Benchmark for Ti2Te2P (R-3m)

Lattice constant a: expt.: 3.639 Å (3R-Ta2CS2 type, hexagonal setting, powder X-ray diffraction) | calculated: PBE+D3(BJ) 3.594 Å; r2SCAN+D3(BJ) 3.627 Å
Band gap: expt.: 0 eV (rhombohedral tetradymite type, metallic, no gap) | calculated: r2SCAN+rVV10 0.00 eV; PBE 0.00 eV; r2SCAN+D4 0.00 eV; LDA 0.00 eV; optB88-vdW 0.00 eV; r2SCAN 0.00 eV; r2SCAN+D3 0.00 eV; LDA (VWN) 0.00 eV; HSE06+D3 0.00 eV; optB86b-vdW 0.00 eV; r2SCAN+D3(BJ) 0.00 eV; rev-vdW-DF2 0.00 eV; PBE+D3(BJ) 0.00 eV
Resistivity at 300 K: expt.: 114 μΩ cm (rhombohedral tetradymite type, single crystal, in the basal plane, 300 K, four-point ac resistivity) | calculated: PBEsol 43.63 μΩ cm